1. WMo2CrN4 in P-3m1, substitutional In on the Cr site, 1 in 4: DFT (LDA) energy of substitution 4.12 eV
2. half-Heusler TaFeSb in F-43m: DFT (PBEsol) formation energy per atom -0.36 eV per atom
3. Fe5PtNi4 in P4/mmm: DFT (PBEsol) cell parameter a 2.543 Å, c-axis length 17.61 Å, D_calc 10.34 g/cc, mean nearest-neighbor separation 2.488 Å, min. internuclear distance 2.481 Å
4. MgLiP(10-10) surface in P-62m, 5.7 Å film: LAK electron affinity χ 3.36 eV
5. ordered Mg0.5Hg0.5Te(11-20) surface in R3m, 6.9 Å film: HSE06@PBE calculated smallest direct gap 1.974 eV
6. SnBiSbTe4, neutral antisite Bi on the Sb sublattice in a sheet, 28-atom cell: DFT (PBEsol) electron affinity χ 4.41 eV
7. Sc5InN6(100) surface in C2/m, 4.8 Å film: DFT (PBEsol) mean nearest-neighbor separation 2.194 Å, geometric slab thickness excluding atomic radii 3.194 Å, min. internuclear distance 2.152 Å
8. PbCdSSe(11-20) surface in R3m, 10.4 Å film: DFT (PBEsol) calculated smallest direct gap 1.750 eV
9. RuNiSi2(001) surface in P21, 13.7 Å film: DFT (PBE) E_vac − E_F 4.50 eV
10. GdFe2Sb2(101) surface in I4/mmm, 7.5 Å film: DFT (PBE) density of states N(E) averaged over approximately E_F ± 0.2 eV 0.774 states/eV per atom, DOS spin polarization near E_F -33.12 %, maximum atom-resolved spin moment 6.769 Bohr magnetons
11. NaLiGeTeO6 in R3: DFT (PBEsol) V/N 11.8 Å³/atom
12. nickel trialuminide(010) surface in C2/m, 4.2 Å film: DFT (LDA) surface formation energy 1.51 J/m²
13. ordered In0.25Ga0.75As in Amm2, substitutional Al on the Ga site (site 1 of 2), 1 in 12: DFT (LDA) (remark: doubtful: the k-points may have missed a band edge, or a crossing of bands) calculated HOMO-LUMO energy gap ΔE_HL 0.076 eV
14. iridium triantimonide in Im-3: DFT (r2SCAN) cell parameter a 9.328 Å [expt.: a = 9.253 Å]
15. Sc2YN3(10-10) surface in P-3m1, 8.5 Å film: PET-OMAD-S (machine-learned potential) surface formation energy 3.01 J/m²
16. MgZr in R-3m, (11-20) surface, 9.1 Å film: DFT (r2SCAN) density of states N(E) averaged over approximately E_F ± 0.2 eV 0.846 states/eV per atom
17. Li2AgCd, (100) film, about 11 Å thick ({110} on the underlying cubic axes), with Cu for the outermost Ag: DFT (PBEsol) mean nearest-neighbor separation 2.678 Å, thickness between the outermost atoms 9.092 Å, nearest-neighbour distance from a substitution site to the rest of the slab 2.581 Å
18. Ti3Co4Al5 in Pm, substitutional Hf on the Ti site (site 3 of 3), 1 in 6: DFT (PBEsol) cell parameter a 5.415 Å, lattice constant b 3.666 Å, c-axis length 8.563 Å, average bond length at the dopant site (12 nearest neighbors) 2.733 Å, relative variation of the volume per atom 1.746 %
19. ordered W0.5Mo0.5Si2(100) surface in C2/m, 3.9 Å film: DFT (LDA) E_vac − E_F 4.60 eV
20. α-tin: DFT (LDA) (remark: doubtful) density of states N(E) averaged over approximately E_F ± 0.2 eV 0.107 states/eV per atom
21. CsCl-type MgAu: RPBE+D3 (remark: doubtful: it includes the strain energy of another functional's geometry) formation energy per atom -0.85 eV per atom
22. TiSn2S6 in C2/m, nanosheet, 1 layer: PBE+D3(BJ) electron effective mass m* 0.77 m_0
23. SrCu2Sb2(110) surface in P4/nmm, 4.5 Å film: DFT (r2SCAN) density of states N(E) averaged over approximately E_F ± 0.2 eV 0.374 states/eV per atom
24. ordered Sc0.8In0.2N(010) surface in Immm, 4.6 Å film: DFT (PBE) mean nearest-neighbor separation 2.172 Å, geometric slab thickness excluding atomic radii 2.455 Å, min. internuclear distance 2.116 Å